First-principles data

Q: What does r2SCAN+rVV10 give for P4mm BaTiO3(110) on top of Immm CsS(011)?
A: The work of separation is 0.570 J/m² and the shortest distance across is 2.75 Å.

Task: estimate the DFT-r2SCAN result for ZnCr5Se8 (space group F-43m).
Answer: magnetic moment 1.1 μB per atom

Q: What does r2SCAN+rVV10 give for Fm-3m BaF2(111) on Fm-3m K2PdCl6(111)?
A: The work of separation is 0.288 J/m², the shortest distance across is 2.62 Å and the interface dipole is -0.258 eV.

Task: estimate the r2SCAN+rVV10 result for Fm-3m Ag(111) on top of R-3c GaF3(01-12), fit 4 (remark: this method failed a lab check: work of separation).
Answer: work of separation 0.514 J/m²

Task: estimate the DFT-r2SCAN result for Nb3SnP2 (space group P-6m2).
Answer: volume 17 Å³ per atom

Task: estimate the r2SCAN+rVV10 result for Fm-3m BaO(100) on top of I4/mmm Sr4P2O(001).
Answer: work of separation 0.641 J/m², shortest distance across 2.47 Å and interface dipole -1.62 eV

Task: estimate the r2SCAN+rVV10 result for R-3 BaSnF6(10-10) on top of Pna21 CdP2(100).
Answer: work of separation 0.329 J/m², shortest distance across 2.53 Å and interface dipole -0.246 eV

Q: What does r2SCAN+rVV10 give for W(110) on top of ZnGa2O4(001) (remark: this method failed a lab check: a work of adhesion's change between two substrates)?
A: The work of separation is 1.59 J/m², the work of adhesion (at most twice the metal's surface energy) is 1.59 J/m² and the contact angle is 126 degrees.

Task: estimate the HSE06 + spin-orbit coupling result for an Al0.0625Ga0.9375As0.4375Sb0.5625/GaAs1−xSbx (x = 0.875) heterostructure, pseudomorphic on InP(001).
Answer: electron barrier from the first layer into the second 0.209 eV, hole barrier from the first layer into the second -0.328 eV, theoretical first layer's gap 0.777 eV and theoretical second layer's gap 0.659 eV

Q: What does r2SCAN+rVV10 give for P-3m1 Tm2O2S(0001) on top of Cmcm Ta3N5(001)?
A: The work of separation is 1.56 J/m², the shortest distance across is 2.03 Å and the interface dipole is 0.345 eV.

Q: What does DFT-HSE06 give for alpha-cristobalite SiO2 (space group P41212)?
A: The theoretical least direct gap is 7.50 eV.
In experiments on SiO2 (P42/mnm), the optical gap is 8.75 eV (single crystal, 290 K, optical absorption threshold).

Q: What does r2SCAN+rVV10 give for Fm-3m Ir(111) on top of P63/mmc Hf(0001)?
A: The work of separation is 6.26 J/m², the shortest distance across is 2.53 Å and the contact potential is 0.969 eV.